Formula & Space group & Case & measured & Method & Remark & Result \\
\hline
cubic BaZrO$_{3}$ & - & with the lattice vectors of PbZrO$_{3}$ & - & GGA-PBEsol & - & avg. NN distance r$_{NN}$ 2.243 Å; mean distance d$_{avg}$ of the 12 nearest atoms from the Ba site 2.930 Å \\
ScGaAl2O6 & R3 & R3 order with 75% unlike pairs & - & SevenNet-l3i5 (machine-learned potential) & - & E$_{rel}$ (reference: R3 ordering, 100% unlike pairs) 11.44 meV per atom \\
InNbO$_{4}$ & C2/m, monoclinic & - & InNbO4 (P2/c): volume = 11.96 Å³/atom (diffraction) & MACE-MPA-0 (machine-learned potential) & - & atomic volume 14.9 Å3/atom \\
ScAsSe2Te & - & sheet & - & GGA-PBE & - & calculated direct band gap 0.333 eV \\
ordered Ge$_{0.25}$Si$_{0.75}$C & P3m1, trigonal & under uniaxial strain of +0.75% in the [0001] direction & - & GGA-PBEsol & - & atomic volume 10.8 Å3/atom \\
ordered Sn$_{0.125}$Ge$_{0.125}$Si$_{0.75}$ & Amm2, orthorhombic & under uniaxial strain of +0.8% in the [010] direction & - & r²SCAN & - & atomic volume 22.1 Å3/atom \\
L12 LaSn$_{3}$ & - & - & - & GGA-PBE & - & min. optical phonon freq. at Γ (imag. as negative) 52.44 cm⁻¹ \\
zinc-blende InP & - & under uniaxial strain of -1.5% in the [110] direction & - & GGA-PBE & - & energy difference ΔE with respect to the unstrained lattice 1.599 meV per atom; σ (uniaxial, tension positive) -1.290 GPa \\
PbGeO$_{2}$ & Cm, monoclinic & - & - & LDA & doubtful: it includes the strain energy of another functional's geometry & formation energy per atom -1.22 eV/atom \\
ordered Ge$_{1.5}$Si$_{1.5}$N$_{4}$ & R3, rhombohedral & (0001) plane strained biaxially by -0.8% & - & HSE06@PBE & - & calculated direct band gap 4.952 eV \\
WMo2Pt6 & C2/m & - & - & GGA-PBEsol & - & formation energy per atom -0.40 eV/atom \\
sphalerite-type CdTe & - & under uniaxial strain of +1.2% in the [001] direction & - & AM05 & - & energy difference ΔE with respect to the unstrained lattice 0.340 meV per atom; σ (uniaxial, tension positive) 0.311 GPa \\
In$_{2}$Ga$_{2}$AsBi$_{3}$ & Imm2, orthorhombic & pressure: 0.5 GPa & - & r²SCAN & - & atomic volume 28.3 Å3/atom \\
Fe2IrNi5 & I4/mmm & - & - & revTPSS & - & magnetization M 1.24 μB per atom \\
RbNiPO$_{4}$ & Pna2$_{1}$, orthorhombic & - & - & PBE+U & - & unit cell dimension a 8.995 Å; b 9.251 Å; lattice constant c 5.361 Å \\
ferroelectric orthorhombic HfO$_{2}$ & - & - & HfO2 (phase not stated): band gap = 5.8 eV & LDA (VWN) & - & calculated band gap 4.18 eV \\
AlInGa2S6 & R3 & -1.5% uniaxial strain along [11-20] & - & PBE+D3 & - & energy difference ΔE with respect to the unstrained lattice 1.281 meV per atom; σ (uniaxial, tension positive) -1.486 GPa \\
HfZrGe2O8 & P2 & +1% biaxial strain in the (100) plane, other dimensions held & - & r²SCAN & - & calculated direct band gap 4.144 eV \\
SiGe & Ama2 & +0.8% uniaxial strain along [100] & Si0.5Ge0.5 (diamond-type random alloy, Fd-3m): highest zone-centre phonon = 490 cm⁻¹ (film, 300 K, Raman scattering) & PET-MAD-S 1.6 (machine-learned potential) & without LO-TO splitting & highest optical phonon frequency at Γ 470 cm⁻¹ \\
CoNiB$_{2}$ & Amm2, orthorhombic & (001) plane strained biaxially by +1.5% & - & PET-MAD-S 1.6 (machine-learned potential) & - & atomic volume 7.9 Å3/atom \\
HfV$_{3}$O$_{8}$ & Pmmm, orthorhombic & (001) plane strained biaxially by +3% & - & MACE-MPA-0 (machine-learned potential) & - & energy difference ΔE with respect to the unstrained lattice 28.74 meV per atom; avg. in-plane stress (+ = tension) 13.22 GPa \\
Ge3Si & R-3m & - & - & GFN1-xTB (tight binding) & - & atomic volume 23.7 Å3/atom \\
Ba$_{2}$ZrTiO$_{6}$ & Amm2, orthorhombic & under biaxial strain of +3% in the (001) plane, other dimensions fixed & - & GGA-PBEsol & - & electron band mass 1.09 m_0 \\
ZrSi$_{5}$N$_{8}$ & I-4, tetragonal & under uniaxial strain of +0.8% in the [100] direction & - & GGA-PBE & - & atomic volume 10.7 Å3/atom \\
InAg$_{7}$O$_{4}$ & P2/m, monoclinic & - & - & SevenNet-l3i5 (machine-learned potential) & - & bulk modulus 38 GPa \\
SnSiO4 & Cmmm & - & - & HSE & - & calculated direct band gap 3.594 eV \\
21R-SiC & R3m, rhombohedral & (10-10) plane strained biaxially by -0.8% & unstrained SiC (21R, R3m): a = 3.079, c = 52.89 Å; unstrained SiC (4H, P63mc): density = 3.208 g/cm³ (288 K) & GGA-PBEsol & - & lattice constant c 52.47 Å; volumetric mass density 3.259 g/cc; avg. NN distance r$_{NN}$ 1.877 Å; distance from carbon to the closest atom in its first coordination shell 1.877 Å; longest C bond length in the first coordination shell 1.885 Å; out-of-plane strain normal to (10-10) 0.287 % \\
rock-salt TiN & - & (001) plane strained biaxially by -0.75% & unstrained TiN (Fm-3m): volume = 9.51 Å³/atom (diffraction) & MEAM (force field) & - & atomic volume 9.4 Å3/atom \\
NiAs-type TiSb & P6$_{3}$/mmc, hexagonal & +3% [0001] uniaxial strain, lateral dimensions fixed & - & GGA-PBEsol & - & average DOS within approximately ±0.2 eV of the Fermi level 0.981 states/eV per atom; mean Fermi speed 2.456 10⁵ m/s; energy difference ΔE with respect to the unstrained lattice 8.098 meV per atom; σ (uniaxial, tension positive) 4.140 GPa \\
Fe$_{4}$C & Pm-3m, cubic & with the lattice vectors of V$_{4}$C & - & LDA (VWN) & - & magnetization M 1.93 μB per atom \\
TiSiO4 & F-43m & started as F-43m & - & GW (G₀W₀@LDA) & - & calculated direct band gap 7.509 eV \\
GaAl7P8 & Pm & +1% uniaxial strain along [010] & - & GGA-PBEsol & - & atomic volume 20.5 Å3/atom \\